With r2SCAN, we obtain for a Sn atom occupying a vanadium lattice site in tetragonal Cr₃V₂ (I4/mmm) (site fraction 1/10) a unit cell dimension a of 2.902 Å, a c lattice constant of 14.58 Å, an average bond length at the dopant site (8 nearest neighbors) of 2.617 Å and a ΔV/V (per-atom volumes) of 2.510 %.
Calculations on Ta2RuNiSi2 (R3m) with r2SCAN yield a unit cell dimension a of 4.077 Å, a c lattice constant of 19.95 Å, a calculated density of 10.02 g/cm³, an average nearest-neighbor distance ⟨dNN⟩ of 2.473 Å and a minimum distance between any two atoms of 2.448 Å.
With r2SCAN, we obtain for hexagonal Ag₃Sr₇ (P6₃mc) a unit cell dimension a of 11.34 Å and a c lattice constant of 7.311 Å.
Calculations on tetragonal ordered Ni₂Ge₀.₅Si₀.₅ (P4mm) with r2SCAN yield a unit cell dimension a of 3.445 Å and a c lattice constant of 5.902 Å.
With r2SCAN, we obtain for tetragonal Cu₂NiPt (I4̄m2) a unit cell dimension a of 3.693 Å and a c lattice constant of 7.188 Å.
Calculations on trigonal Ca₂I₆Pb (P3̄1m) with HSE06+D3 yield a unit cell dimension a of 7.901 Å, a c lattice constant of 7.147 Å, a calculated density of 4.508 g/cm³, an average nearest-neighbor distance ⟨dNN⟩ of 3.156 Å and an average interlayer spacing of 7.147 Å.
Calculations on S substituting for I (next to 3 Cs, 1 In and 2 Rb) in Cs2RbInI4 (P2/m) (1 in 16) with HSE06 yield a unit cell dimension a of 9.302 Å, a lattice constant b of 5.314 Å, a c lattice constant of 9.106 Å, an average bond length at the dopant site (6 nearest neighbors) of 3.424 Å and a ΔV/V (per-atom volumes) of -0.781 %.
Calculations on InBiSb (P63/mmc) with r2SCAN (remark: doubtful: the k-mesh, or the interpolation on it, may be too coarse) yield a unit cell dimension a of 5.671 Å and a c lattice constant of 6.387 Å.
Calculations on a Si atom occupying a P lattice site (site 2 of 2) in monoclinic Al₃As₃InP (Pm) (site fraction 1/4) with r2SCAN yield a unit cell dimension a of 8.112 Å, a lattice constant b of 4.026 Å, a c lattice constant of 11.61 Å, an average bond length at the dopant site (4 nearest neighbors) of 2.510 Å and a ΔV/V (per-atom volumes) of 0.690 %.
Calculations on monoclinic Bi₂O₄Sr (C2/m) with r²SCAN+D3(BJ) yield a unit cell dimension a of 19.27 Å, a lattice constant b of 4.329 Å and a c lattice constant of 6.036 Å. Experiment gives it a = 19.301, b = 4.356, c = 6.105 Å (X-ray powder diffraction, on the paper's own axes).
With HSE06, we obtain for a S atom occupying an O lattice site (site 4 of 4) in monoclinic O₈Ta₂Zn₃ (C2/c) (site fraction 1/16) a unit cell dimension a of 9.046 Å, a lattice constant b of 8.598 Å, a c lattice constant of 9.596 Å, an average bond length at the dopant site (3 nearest neighbors) of 2.292 Å and a ΔV/V (per-atom volumes) of 4.340 %.
Calculations on monoclinic In₈S₂Se₅Te (Pm) with HSE06+D3 yield a unit cell dimension a of 9.719 Å, a lattice constant b of 4.028 Å, a c lattice constant of 12.74 Å, a calculated density of 5.184 g/cm³, an average nearest-neighbor distance ⟨dNN⟩ of 2.607 Å and a β (conventional cell) of 104.8 degrees.
Calculations on a Na atom occupying a Zr lattice site in rhombohedral Al₄C₅Zr₂ (R3̄m) (site fraction 1/6) with r2SCAN yield a unit cell dimension a of 3.359 Å, a c lattice constant of 40.88 Å, an average bond length at the dopant site (6 nearest neighbors) of 2.499 Å and a ΔV/V (per-atom volumes) of 0.631 %.
Calculations on Br substituting for O (next to 1 Mg and 3 Nb) in Mg3Nb6O11 (P-3m1) (1 in 22) with r2SCAN yield a unit cell dimension a of 6.101 Å, a c lattice constant of 7.543 Å, an average bond length at the dopant site (4 nearest neighbors) of 2.704 Å and a ΔV/V (per-atom volumes) of 2.787 %.
Calculations on an Ag atom occupying an Ir lattice site (site 2 of 3) in orthorhombic Ir₂RhW (Amm2) (site fraction 1/16) with r2SCAN yield a unit cell dimension a of 4.392 Å, a lattice constant b of 5.504 Å, a c lattice constant of 9.518 Å, an average bond length at the dopant site (12 nearest neighbors) of 2.761 Å and a ΔV/V (per-atom volumes) of 0.503 %.
With r²SCAN+rVV10, we obtain for orthorhombic Mo₃Se₄Te₄W (Pmm2) a unit cell dimension a of 3.427 Å, a lattice constant b of 13.78 Å and a c lattice constant of 5.913 Å.
Calculations on tetragonal TiW₇ (P4/mmm) with r2SCAN yield a unit cell dimension a of 4.475 Å and a c lattice constant of 6.320 Å.
With r2SCAN, we obtain for a Ga atom occupying a B lattice site (site 1 of 3) in tetragonal B₄Y (P4/mbm) (site fraction 1/32) a unit cell dimension a of 7.149 Å, a c lattice constant of 4.130 Å, an average bond length at the dopant site (5 nearest neighbors) of 1.967 Å and a ΔV/V (per-atom volumes) of 4.113 %.
With r2SCAN, we obtain for a substitutional Sc atom in bcc Fe (Im3̄m) (site fraction 1/32) a unit cell dimension a of 2.882 Å, an average bond length at the dopant site (8 nearest neighbors) of 2.586 Å and a ΔV/V (per-atom volumes) of 2.005 %.
With PBEsol, we obtain for Zn substituting for Bi (site 2 of 2) in BiTaO4 (P-1) (1 in 4) a unit cell dimension a of 5.453 Å, a lattice constant b of 7.676 Å, a c lattice constant of 7.705 Å, an average bond length at the dopant site (7 nearest neighbors) of 2.462 Å and a ΔV/V (per-atom volumes) of -1.910 %.
With HSE06, we obtain for monoclinic AuO₄P (C2/c) a unit cell dimension a of 7.674 Å, a lattice constant b of 6.029 Å and a c lattice constant of 7.703 Å.
Calculations on Ga substituting for Zn (site 1 of 2) in Ag6Zn6Sn (C2/m) (1 in 12) with r2SCAN (remark: doubtful: a label or description may not fit the structure that was computed) yield a unit cell dimension a of 10.99 Å.
Calculations on hexagonal InZr₃ (P6₃/mmc) with r2SCAN yield a unit cell dimension a of 6.309 Å and a c lattice constant of 10.37 Å.
With r2SCAN, we obtain for a Cd atom occupying a Sn lattice site (site 2 of 3) in tetragonal Ba₂IrRh₃Sn₄ (P4̄m2) (site fraction 1/16) a unit cell dimension a of 4.598 Å, a c lattice constant of 11.02 Å, an average bond length at the dopant site (4 nearest neighbors) of 2.764 Å and a ΔV/V (per-atom volumes) of -0.120 %.
Calculations on monoclinic Ag₂Al₇CaSr₂ (C2/m) with r2SCAN yield a unit cell dimension a of 9.900 Å, a lattice constant b of 5.711 Å and a c lattice constant of 9.647 Å.
Calculations on Cr substituting for Mn in Mn2Pd4SnSb (R-3m) (1 in 8) with r2SCAN yield a unit cell dimension a of 4.533 Å, a c lattice constant of 22.21 Å, an average bond length at the dopant site (8 nearest neighbors) of 2.827 Å and a ΔV/V (per-atom volumes) of -0.041 %.
With r2SCAN, we obtain for monoclinic O₃SeSr (P2₁/m) a unit cell dimension a of 4.469 Å, a lattice constant b of 5.487 Å, a c lattice constant of 6.555 Å, a calculated density of 4.642 g/cm³, an average nearest-neighbor distance ⟨dNN⟩ of 1.891 Å and a β (conventional cell) of 107.2 degrees. Experiment gives O3SeSr (P21/m) a = 6.57, b = 5.475, c = 4.455 Å (295 K, combined X-ray and neutron powder diffraction, on the paper's own axes).
Calculations on Bi substituting for Sn in chalcopyrite ZnSnAs2 (I-42d) (1 in 8) with r2SCAN yield a unit cell dimension a of 5.890 Å, a c lattice constant of 11.81 Å, an average bond length at the dopant site (4 nearest neighbors) of 2.782 Å and a ΔV/V (per-atom volumes) of 1.269 %.
Calculations on a Hf atom occupying a Pu lattice site in tetragonal Ga₆Pu (P4/nbm) (site fraction 1/4) with PBEsol (remark: not the ground state) yield a unit cell dimension a of 5.810 Å, a c lattice constant of 7.526 Å, an average bond length at the dopant site (12 nearest neighbors) of 3.074 Å and a ΔV/V (per-atom volumes) of -1.887 %.
Calculations on As substituting for P in La8SbP3Te4 (R-3m) (1 in 6) with r2SCAN yield a unit cell dimension a of 8.909 Å, a c lattice constant of 22.39 Å, an average bond length at the dopant site (6 nearest neighbors) of 3.070 Å and a ΔV/V (per-atom volumes) of 0.422 %.
With r2SCAN, we obtain for orthorhombic Nb₂O₈TiV (Imm2) a unit cell dimension a of 6.658 Å, a lattice constant b of 6.660 Å, a c lattice constant of 6.034 Å, a calculated density of 5.123 g/cm³, an average nearest-neighbor distance ⟨dNN⟩ of 1.958 Å and a minimum distance between any two atoms of 1.927 Å.
With r2SCAN, we obtain for a Si atom occupying a B lattice site (site 2 of 2) in trigonal BGaP₂ (P3m1) (site fraction 1/8) a unit cell dimension a of 3.555 Å, a c lattice constant of 11.83 Å, an average bond length at the dopant site (4 nearest neighbors) of 2.281 Å and a ΔV/V (per-atom volumes) of 2.628 %.